| crystal | space group | method | bulk modulus [GPa] | expt. |
|---|---|---|---|---|
| cubic NbKO3 | - | vdW-DF3-opt2 | 186 | NbKO3 (orthorhombic, Amm2): bulk modulus = 143 GPa (300 K, isothermal, Murnaghan fit up to 12 GPa, X-ray diffraction under pressure) |
| cubic AlP | - | HSE06 | 90 | bulk modulus = 95 GPa |
| alpha-WB | #141 | PET-OMat, Reuss's bound at 300 K, on a structure that the potential relaxed and DFT didn't | 330 | bulk modulus = 381 GPa (powder, radial X-ray diffraction in a diamond anvil cell to 36 GPa) |
| hexagonal ReB4 | #194 | LDA | 336 | - |